Simulation summary

formula, symmetry, system, theory, remark, result, experiment
VSe2, P-3m1, +2.25% [11-20]/[1-100] shear strain, PBE+D3(BJ), -, computed band gap 0.00 eV, -
Pb4SSeTe2, R3m, -, PET-OMAD-S (machine-learned potential), -, stiffness matrix element C11 42.76 GPa; stiffness matrix element C12 40.31 GPa; stiffness matrix element C13 3.26 GPa; stiffness matrix element C33 28.81 GPa; stiffness matrix element C44 8.24 GPa, -
PdIr, R-3m, (0001)-plane biaxial strain: +1.2%, GGA-PBEsol, -, lattice strain Δd/d0 of the (0001) planes -0.809 %, -
trigonal Se, -, -, GGA-PBE, -, calculated density 4.531 g/cm³; average nearest-neighbor distance 2.407 Å; unit cell dimension c 5.056 Å; average Se-site bond length (2 nearest neighbors) 2.407 Å, "density 4.8088 g/cm³ (hexagonal, 299 K, X-ray density), a = 4.366, c = 4.959 Å (hexagonal (hP3))"
V2MoO8, -, "two-dimensional crystal, uniaxial Δa/a0 = -0.5%, with a the shortest lattice vector", GGA-PBEsol, -, computed band gap 1.09 eV, -
ordered FeSe0.5Te0.5, P-6m2, -, GGA-PBE, doubtful, magnetic moment per atom 1.21 Bohr magnetons per atom, -
Ca2OF2, Cmmm, -, GGA-PBEsol, doubtful, reciprocal of the direction-averaged inverse hole effective mass 2.550 mₑ, -
ordered Ga0.2Al0.8Sb, Cm, -, GGA-PBEsol, -, reciprocal of the direction-averaged inverse hole effective mass 0.146 mₑ, -
Co2FeSi, Fm-3m, -, GGA-PBE, doubtful, average DOS within approximately ±0.2 eV of the Fermi level 0.741 states/eV per atom; spin polarization ratio near the Fermi energy -50.34 %, -
BaCaRu2O6, P4/mmm, -, GGA-PBE, -, formation energy -1.72 eV per atom, -
HfSnS4, C2/m, -, rev-vdW-DF2, -, "calculated density 5.178 g/cm³; average nearest-neighbor distance 2.558 Å; a 13.23 Å; unit cell dimension b 3.640 Å; unit cell dimension c 6.394 Å; ∠(a, c) of the conventional cell 117.7 °", -
PbZrO2Se, P4mm, (100)-plane biaxial strain: -1%, GLLB-SC, doubtful, electron effective mass 0.71 mₑ, -
MgY6Ag, P-6m2, -, SevenNet-l3i5 (machine-learned potential), -, minimum optical phonon frequency ω_min at the Γ point (imaginary modes negative) -77.11 1/cm, -
ZrTiTe4, -, "sheet, +1.2% biaxial strain in its plane", GGA-PBEsol, -, E_strained − E_unstrained 2.418 meV/atom; mean in-plane 2D stress (positive = tensile) 0.697 N/m, -
Hf5TiC2N4, P-3m1, -, LDA (VWN), -, average DOS within approximately ±0.4 eV of the Fermi level 0.272 states/eV per atom, -
Cu2ZnSnSe4, I-42m, -0.8% biaxial strain in the (001) plane, GGA-PBEsol, -, E_strained − E_unstrained 0.703 meV/atom; mean in-plane normal stress in the tension-positive convention -0.579 GPa, -
Ti3V2CN4, R-3m, -1.2% [11-20] uniaxial strain, GFN1-xTB (tight binding), -, atomic volume 8.4 Å^3/atom, -
CSi2, Imma, -, GGA-PBEsol, -, average DOS within approximately ±0.2 eV of the Fermi level 0.292 states/eV per atom, -
NaNbSe2, P63/mmc, -, HSE, -, computed band gap 0.98 eV, -
RhCu3, R-3m, -, PET-OMat-S (machine-learned potential), -, minimum optical phonon frequency ω_min at the Γ point (imaginary modes negative) 77.90 1/cm, -
BiSb3Te6, Cm, (001)-plane biaxial strain: -1%, PBE+D3(BJ), -, atomic volume 31.1 Å^3/atom, -
cubic BaZrO3, -, +2% [111] uniaxial strain, RPBE, -, E_strained − E_unstrained 3.771 meV/atom; uniaxial stress (tension positive) 4.017 GPa, -
HfTiMoN3, P3m1, -3% biaxial strain in the (11-20) plane, GGA-PBEsol, -, lattice strain Δd/d0 of the (11-20) planes 3.357 %, -
wurtzite BP, P63mc, -, rev-vdW-DF2, -, atomic volume 11.7 Å^3/atom, BP (F-43m): volume 11.68 Å³/atom (diffraction)
AuCuSn2, P3m1, -, SevenNet-l3i5 (machine-learned potential), -, formation energy -0.11 eV per atom, -
HgZnSn2O6, R3, (0001)-plane biaxial strain: +2.4%, GGA-PBE, -, a 5.655 Å; unit cell dimension c 14.40 Å; calculated density 7.486 g/cm³; average nearest-neighbor distance 2.119 Å; shortest O–neighbor distance in the first coordination shell 2.091 Å; distance from O to its farthest first-shell neighbor 2.408 Å, -
PbSi5, P3m1, +1.2% [0001] uniaxial strain, MACE-MPA-0 (machine-learned potential), -, atomic volume 23.6 Å^3/atom, -
Mg2AlTaO6, Fm-3m, -, GGA-PBE, -, electron effective mass 0.31 mₑ, -
WMoN2Cl2, P-6m2, -, r²SCAN+rVV10, -, average DOS within approximately ±0.2 eV of the Fermi level 0.677 states/eV per atom, -
Pr2CoTiO6, Fm-3m, -, PET-OMat-S (machine-learned potential), -, incompressibility 161 GPa, -
ZrPtSe4, P2/m, at 2 GPa, GFN1-xTB (tight binding), doubtful: it relaxed to a cell whose proportions differ from the given one's by over 8%, average DOS within approximately ±0.2 eV of the Fermi level 0.175 states/eV per atom, -
GaScO3, R32, -, MACE-MPA-0 (machine-learned potential), -, atomic volume 11.0 Å^3/atom, -